[r²SCAN+U] CrF2 [C2/c]: atomic volume = 13.9 Å³ per atom [experiment: CrF2 (P21/c): volume = 12.96 Å³/atom (diffraction)]
[PBE] CsMnP [P4/nmm]: atomic volume = 34.1 Å³ per atom
[r²SCAN+U] Fe3O4 [C2/m]: atomic volume = 10.8 Å³ per atom [experiment: Fe3O4 (Fd-3m): volume = 10.57 Å³/atom (diffraction)]
[r2SCAN] Hf3Co4Si4 [Immm]: atomic volume = 13.7 Å³ per atom
[r2SCAN] CuMnWO6 [P21]: atomic volume = 10.3 Å³ per atom
[HSE06] CsTaSe3 [P63/mmc]: atomic volume = 31.7 Å³ per atom
[r2SCAN] In4Hf3O12 [P-1]: atomic volume = 12.3 Å³ per atom
[r2SCAN] Hf2NbRe3 [Ama2]: atomic volume = 17.8 Å³ per atom
[r2SCAN] V2SiS4 [Fd-3m]: atomic volume = 17.6 Å³ per atom
[r²SCAN+rVV10] Ge2O3Cl2 [R-3]: atomic volume = 20.5 Å³ per atom
[r2SCAN] MgCrNb2O6 [R3]: atomic volume = 10.9 Å³ per atom
[PBE] Se [Fd-3m]: atomic volume = 25.6 Å³ per atom [experiment: Se (P21/c): volume = 29.81 Å³/atom (299 K, diffraction)]
[r2SCAN] marcasite-type RuSb2: atomic volume = 21.5 Å³ per atom [experiment: volume = 21.05 Å³/atom (diffraction)]
[r²SCAN+U] Li3Fe3Mo2O12 [I-4m2]: atomic volume = 10.7 Å³ per atom
[r²SCAN+U] ramsdellite MnO2 [Pnma]: atomic volume = 10.0 Å³ per atom [experiment: volume = 9.96 Å³/atom (diffraction)]
[r2SCAN] GdAgSi [P-6m2]: atomic volume = 20.9 Å³ per atom